{"formula": "Cs2PbCrCl6", "sg": "I4/mmm, No. 139", "xc": "r2SCAN+U+rVV10", "volume [Å³/atom]": 30.2}
{"formula": "CuCrS2", "sg": "R3m, No. 160", "xc": "GGA-PBE", "largest local moment [μB]": 2.53, "saturation magnetic polarisation J_s [T]": 0.00, "E(lowest non-FM order) − E(FM) [meV per magnetic atom]": -25, "lab value": "ordered moment = 2.37 μB (for Cr, by neutron diffraction)"}
{"formula": "WMn6Ir6", "sg": "I4/mmm, No. 139", "xc": "r²SCAN", "mass per unit volume [g/cc]": 15.26, "formation energy ΔE_cp relative to the most competing phases [meV per atom]": 15, "cohesive energy per atom [eV atom⁻¹]": 5.81, "DOS(E_F) [per eV per atom]": 0.52}
{"formula": "LiVO(PO4)", "sg": "P1, No. 1", "xc": "r2SCAN+U", "volume [Å³/atom]": 10.6}
{"formula": "CsAlGe3O8", "sg": "P-1, No. 2", "xc": "r2SCAN+rVV10", "bulk modulus B [GPa]": 115}
{"formula": "CeRhPt2", "sg": "P3121, No. 152", "xc": "r²SCAN", "ΔE_f [eV atom⁻¹]": -0.91}
{"formula": "MgFe3O2(PO4)2", "sg": "P21/m", "xc": "r2SCAN+U", "volume [Å³/atom]": 11.1}
{"formula": "half-Heusler LiAlGe", "xc": "HSE", "calculated E_g (direct) [eV]": 2.15}
{"formula": "PbF2", "sg": "P-62c, No. 190", "xc": "GGA-PBE", "volume [Å³/atom]": 16.9, "lab value": "PbF2 (Fm-3m): volume = 17.46 Å³/atom (diffraction)"}
{"formula": "AsO2F", "sg": "C2/m, No. 12", "xc": "r²SCAN", "magnetic moment [μB/atom]": 0.00}
{"formula": "Mg2NCl", "sg": "P3m1, No. 156", "xc": "HSE", "calculated E_g (direct) [eV]": 3.01}
{"formula": "KMnVO4", "sg": "Pc, No. 7", "xc": "r2SCAN+U", "mass per unit volume [g/cc]": 2.63}
{"formula": "Hf3Zn4Ge2", "sg": "P-62m, No. 189", "xc": "the learned potential PET-MAD, at its own relaxed structure and not DFT's", "MLIP equilibrium volume V_0 [Å³/atom]": 16.45, "ML-potential formation energy at its own relaxed geometry [eV atom⁻¹]": -0.423, "ML-potential energy above competing phases at the potential's own optimised structure [meV per atom]": 31}
{"formula": "FeNiGa2", "sg": "Fm-3m, No. 225", "xc": "r²SCAN", "largest local moment [μB]": 2.09, "saturation magnetic polarisation J_s [T]": 0.00, "abs(P(E_F)) [%]": 0.0, "E(lowest non-FM order) − E(FM) [meV per magnetic atom]": -136.5}
{"formula": "RbAuBr2", "sg": "I4/mcm", "xc": "r2SCAN+rVV10", "calculated band gap [eV]": 3.06}
{"formula": "KMgVO4", "sg": "Cc, No. 9", "xc": "r2SCAN+rVV10", "volume [Å³/atom]": 16.1}
{"formula": "BaInSe2Br", "sg": "C2221, No. 20", "xc": "r2SCAN+rVV10", "volume [Å³/atom]": 33.8}
{"formula": "Cs5Fe4S9", "sg": "C2/m, No. 12", "xc": "r²SCAN", "mass per unit volume [g/cc]": 3.48, "formation energy ΔE_cp relative to the most competing phases [meV per atom]": 66, "cohesive energy per atom [eV atom⁻¹]": 3.74}
{"formula": "Ca2MnAs2", "sg": "Ibam, No. 72", "xc": "GGA-PBE", "mass per unit volume [g/cc]": 3.97, "formation energy ΔE_cp relative to the most competing phases [meV per atom]": -25, "cohesive energy per atom [eV atom⁻¹]": 3.64}
{"formula": "RbLuCdF6", "sg": "P-3, No. 147", "xc": "GGA-PBEsol", "mass per unit volume [g/cc]": 6.30}
{"formula": "LuNi2B2", "sg": "C2/c, No. 15", "xc": "r²SCAN", "elastic shear modulus [GPa]": 73.5, "E-modulus [GPa]": 194}
{"formula": "zincblende MgSe", "xc": "a learned potential, quasi-harmonic to first order, on a structure that the potential relaxed and DFT didn't", "orientationally averaged coefficient of linear thermal expansion α at 300 K from a machine-learned interatomic potential [ppm/K]": 5.4, "mean linear thermal expansion coefficient from 300 to 1000 K predicted by a machine-learning potential [ppm/K]": 6.2, "Grüneisen parameter γ at 300 K (MLIP)": 0.57, "thermal pressure coefficient αK_T at 300 K (MLIP) [MPa/K]": 0.83, "a-axis CTE at 300 K (MLIP) [ppm/K]": 5.4, "b-axis CTE at 300 K (ML potential) [ppm/K]": 5.4}
{"formula": "La3Mn2As2F7", "sg": "Imm2, No. 44", "xc": "r2SCAN+U", "largest local moment [μB]": 4.27, "saturation magnetic polarisation J_s [T]": 0.00, "E(lowest non-FM order) − E(FM) [meV per magnetic atom]": -272}
{"formula": "FePS", "sg": "P21/c, No. 14", "xc": "r2SCAN+rVV10", "volume [Å³/atom]": 12.9}